Computed values

According to DFT-PBEsol, the (100) surface of Cu2CdTiS4 (I-42m) (10.9 Å film) has an ionization energy of 6.30 eV.

According to PBE+D4, a two-dimensional structure of β-gallium selenide (P63/mmc, no. 194) (3 layers) has an ionization energy of 5.32 eV. Measurements on GaSe (P-6m2) find an ionisation energy of 5.4 eV (ultraviolet photoemission in ultrahigh vacuum).

At the DFT-PBEsol level, a neutral Va(Nb) center (5-fold site) in a sheet of niobium(V) oxide (28-atom cell) (remark: doubtful) shows an ionization energy of 9.00 eV.

At the WC level, the tetragonal Mg3Zn2O5 (110) surface (I4/mmm, no. 139) (4.2 Å film) shows an ionization energy of 4.65 eV.

At the r2SCAN+rVV10 level, a sheet of 2H-SnS2 (P-3m1) (2 layers) shows an ionization energy of 7.09 eV. Experimentally, SnS2 (P-3m1) has an ionisation energy of 6.44 eV (single crystal, 300 K, slight surface contamination, possible band bending, XPS).

According to DFT-r2SCAN, a two-dimensional structure of TiSn2Se6 has an ionization energy of 5.94 eV.

At the revPBE level, the tetragonal BaZn2P2 (101) surface (I4/mmm, no. 139) (3.8 Å film) shows an ionization energy of 3.94 eV. As measured, BaZn2P2 (I4/mmm) has an ionisation energy of 4.9 eV (powder, photoelectron yield spectroscopy).

At the DFT-HSE06 level, a sheet of 3R-MoSe2 (R3m) (1 layer) (remark: doubtful: the step to a band edge, which was taken from another method's bands, may not hold here) shows an ionization energy of 5.74 eV.

According to DFT-PBEsol, the tetragonal Li2ScInO4 (100) surface (I-4m2, no. 119) (8.5 Å film) has an ionization energy of 5.34 eV.

At the PW91 level, the monoclinic Mg2STe (010) surface (Cm, no. 8) (10.8 Å film) shows an ionization energy of 5.73 eV.

At the PBE+D3(BJ) level, a two-dimensional structure of monoclinic SnPtSe4 (C2/m, no. 12) (2 layers) shows an ionization energy of 5.33 eV.

According to PBEsol+U, the (001) surface of ZnSn2O5 (Cmcm) (15.6 Å film) has an ionization energy of 6.60 eV.